Crystal; Symmetry; System; Method; Result; measured
barium bismuth arsenide (BaBiAs2); C2/m; -; r²SCAN+rVV10; energy of formation -0.71 eV per atom; -
Au2GeO3; Cmc2_1; (311)-oriented surface; DFT-r2SCAN; surface energy 0.59 J/m²; -
calcium phosphide (Ca5P8); C2/m; -; DFT-r2SCAN; electronic permittivity by r2SCAN 8.34; -
EuNa2GeS4; I-42m; (100)-oriented surface; DFT-r2SCAN; surface energy 0.35 J/m²; -
barium platinum germanide (BaPtGe); P2_13; -; DFT-r2SCAN; volume 26.1 Å³ per atom; volume = 25.59 Å³/atom (diffraction)
CuTi2O2(PO4)2; P21/c; -; r²SCAN+U; energy of formation -2.62 eV per atom; -
gallium tin telluride (Ga2SnTe); I-42d; -; HSE06 with independent particles, at long wavelengths; "long-wave birefringence by independent particles on HSE06's bands 0.053; long-wave refractive index by independent particles on HSE06's bands 3.59"; -
1T-lithium titanium disulfide; P-3m1; -; DFT-r2SCAN; "shear modulus 47 GPa; Young's modulus 113 GPa"; -
zirconium lead oxide (Zr3PbO); Cmcm; -; DFT-r2SCAN; bulk modulus 136 GPa; -
gallium aluminum nitride (Ga2AlN3); Imm2; -; r²SCAN+D4; "density 5.26 g/cm³; energy above competing phases 13 meV/atom"; -
cesium lutetium zinc telluride (CsLuZnTe3); Cmcm; -; derived from AMSET without the carriers' screening of phonons (r²SCAN's bands fitted to HSE06's, with spin-orbit coupling), and from the phonons' Boltzmann equation (r²SCAN+rVV10); peak figure of merit with electrons at 600 K for the lattice scaled from 300 K 0.5; -
AlSiCN; P3m1; -; DFT-r2SCAN; "lattice thermal conductivity along a at 300 K by the Boltzmann equation in r2SCAN 334.45 W/(m K); lattice thermal conductivity along b at 300 K by the Boltzmann equation in r2SCAN 334.45 W/(m K); lattice thermal conductivity along c at 300 K by the Boltzmann equation in r2SCAN 231.82 W/(m K); free path beyond which half of the heat is carried at 300 K by the Boltzmann equation in r2SCAN 462.3 nm; mean lattice thermal conductivity with one isotope of each element at 300 K by the Boltzmann equation in r2SCAN 308.05 W/(m K); share of the heat-carrying phonons' scattering that is by four-phonon collisions at 300 K by the Boltzmann equation in r2SCAN 1.6 %"; -
magnesium ruthenium oxide (MgRuO4); P2_1/c; -; DFT-r2SCAN; bulk modulus 152 GPa; -
AlLiAs2O7; C2; -; r²SCAN+rVV10; net moment 0.00 μB per atom; -
rhombohedral Cu9S5; -; -; r²SCAN+rVV10; "density 5.99 g/cm³; energy above competing phases 71 meV/atom; cohesive energy 3.92 eV/atom; states at Fermi level 0.33 per eV per atom"; Cu9S5 (digenite): density = 5.546 g/cm³ (298 K)
Cu2AgAsTe4; I-4; (213)-oriented surface; DFT-r2SCAN; surface energy 0.29 J/m²; -
gamma′-Fe4N; Pm-3m; -; DFT-r2SCAN; volume 10.9 Å³ per atom; Fe4N (P-43m): volume = 10.89 Å³/atom (diffraction)
Ag2GeTe3; Cmc21; (100) surface; r²SCAN+rVV10; ionization potential 5.08 eV; -
lithium cadmium oxide (Li2Cd5O5); P3m1; (0001)-oriented surface; DFT-r2SCAN; surface energy 0.64 J/m²; -
silver mercury tin telluride (Ag2HgSnTe4); I-4; gap: own, wavelength: 365, period: 100, width: 30, height: 150; Meep, on r²SCAN; "wire-grid extinction ratio at 365 nm 20.3 dB; wire-grid transmittance at 365 nm 69 %"; -
La2Ni2In; P4/mbm; -; DFT-r2SCAN; "shear modulus 27 GPa; Young's modulus 71 GPa"; -
SnZn2GeP4; I-4; -; r²SCAN+rVV10; volume 21.0 Å³ per atom; -
Ruddlesden–Popper Ti3Sr4O10; -; -; r²SCAN with the gap of HSE06, with independent particles; "highest principal long-wave refractive index 2.16; energy of the single oscillator that stands for its dispersion 7.6 eV"; -
PbAgTlAs2S5; P-1; -; r²SCANh; energy of formation -0.36 eV per atom; -